| Crystal | Symmetry | System | Method | Remark | Result | observed |
|---|---|---|---|---|---|---|
| Tl6SI4 | P4/mnc | - | revPBE | it relaxed far from the starting structure | formation energy -0.63 eV/atom | formation enthalpy = -595.1 kJ/mol (298 K, EMF) |
| alpha-FeP4 | - | - | rev-vdW-DF2 | - | formation energy -0.43 eV/atom | - |
| MnPS3 | C2/m | - | r²SCAN+D3 | D3 may have made this false | volume per atom 20.2 Å³/atom | - |
| GdPd3 | Pm-3m | - | HSE06+D3 | - | magnetic moment 1.77 μ_B/atom | saturation moment per atom = 1.75 μB (cubic AuCu3 type, 1.8 K, isothermal magnetisation) |
| alabandite (MnS) | - | - | PBE+U | - | calculated smallest direct gap 2.72 eV | - |
| C-type Lu2O3 | - | - | MS2 | - | incompressibility 161 GPa | bulk modulus = 161 GPa (powder, sonic resonance) |
| W5B21 | P63/m | - | r²SCAN0 | - | a 8.931 angstrom; c-axis lattice parameter 6.311 angstrom | - |
| orthorhombic EuF3 | - | - | vdW-DF2 | - | calculated band gap Eg 0.13 eV | - |
| B11 TiAu | P4/nmm, tetragonal | - | r²SCAN+D4 | - | volume per atom 16.7 Å³/atom | TiAu (Pm-3m): volume = 17.23 Å³/atom (diffraction) |
| Cr2 O4 Zn1 | Fd-3m, cubic | - | PBEsol+U | on the crystal relaxed again in that, with a U of 2.8 eV on Cr | ion-clamped dielectric constant 5.23 | - |
| gray As | - | - | r²SCANh | it relaxed far from the starting structure | volume per atom 28.3 Å³/atom | volume = 21.53 Å³/atom (diffraction) |
| Sr3Ga3TaSi2O14 | P321 | - | r²SCAN0 | of the electrons alone, at long wavelengths | refractive index (RI) 1.73; birefringence 0.0458 | - |
| zincblende CuF | - | - | B3LYP | - | a 4.914 angstrom | - |
| CsCl-type TmCd | Pm-3m, cubic | - | revPBE | - | elastic stiffness constant C33 74.4 GPa; elastic stiffness constant C44 43.3 GPa; elastic stiffness constant C66 43.3 GPa | - |
| haydeeite (Cu3Mg(OH)6Cl2) | - | - | HSE06+D3 | - | calculated smallest direct gap 4.03 eV | - |
| Ga2 S5 Sn2 | Pna21, orthorhombic | - | rev-vdW-DF2 | - | a 12.462 angstrom; b lattice parameter 6.251 angstrom; c-axis lattice parameter 10.927 angstrom | a = 12.41, b = 6.22, c = 10.88 Å (diffraction, on the paper's own axes) |
| alpha-ZrSi | Pnma | - | r²SCAN0 | - | a 6.972 angstrom; b lattice parameter 3.784 angstrom; c-axis lattice parameter 5.290 angstrom | a = 6.968, b = 3.778, c = 5.291 Å (diffraction, on the paper's own axes) |
| Cl3 V1 | R-3, rhombohedral | - | BLYP | it relaxed far from the starting structure | a 6.378 angstrom; c-axis lattice parameter 31.850 angstrom | a = 6.045, c = 17.45 Å (hexagonal, 298 K) |
| cubic SrTiO3 | Pm-3m, cubic | - | rev-vdW-DF2 | - | volume per atom 12.0 Å³/atom | volume = 11.91 Å³/atom (diffraction) |
| kesterite-type Cu2ZnGeSe4 | - | - | LAK | - | calculated band gap Eg 0.40 eV | band gap = 1.38 eV (powder, diffuse reflectance) |
| tetragonal BiOI | - | - | HSEsol | the highest of several in any direction | LO phonon frequency at Γ 518 cm⁻¹ | - |
| Heusler Co2TiAl | Fm-3m | - | MS2 | - | volume per atom 12.3 Å³/atom | - |
| inverse spinel NiFe2O4 | Imma, orthorhombic | - | PBE+U | - | calculated band gap Eg 1.27 eV | - |
| LiI | Fm-3m | - | vdW-DF-cx | - | formation energy -1.25 eV/atom | formation enthalpy = -271 kJ/mol (cubic) |
| V2GeC | P63/mmc | - | revPBE | without LO-TO splitting | highest optical phonon frequency at Γ 664 cm⁻¹ | - |
| C40 TaSi2 | P6422, hexagonal | - | r2SCAN | - | volume per atom 14.4 Å³/atom | volume = 14.47 Å³/atom (diffraction) |
| chalcopyrite AgInSe2 | I-42d | - | AM05 | - | formation energy -0.39 eV/atom | formation enthalpy = -241.8 kJ/mol |
| orthorhombic I | Cmce, orthorhombic | r2SCAN+rVV10 optimized structure | B3LYP | it relaxed far from the starting structure | calculated smallest direct gap 2.34 eV | band gap = 1.25 eV (bulk crystalline iodine) |
| SmRh2 | Fd-3m | - | OFR2 | - | formation energy -0.70 eV/atom | formation enthalpy = -0.6789 eV/atom (direct synthesis calorimetry at 1273 K) |
| rutile GeO2 | P42/mnm, tetragonal | - | r²SCAN+rVV10 | - | binding energy per atom relative to free atoms 5.16 eV/atom | cohesive energy = 340.9 kcal/mol, or 4.928 eV per atom (rutile) |
| pyrite-type MnTe2 | Pa-3 | - | MS2 | - | spin moment per Mn atom 4.20 Bohr magnetons | ordered moment = 4.28 μB (for Mn, 4 K, neutron diffraction) |
| orthorhombic SrPbO3 | - | single point on the r2SCAN geometry | G₀W₀@r²SCAN | - | calculated smallest direct gap 1.62 eV | band gap = 1.76 eV (optical) |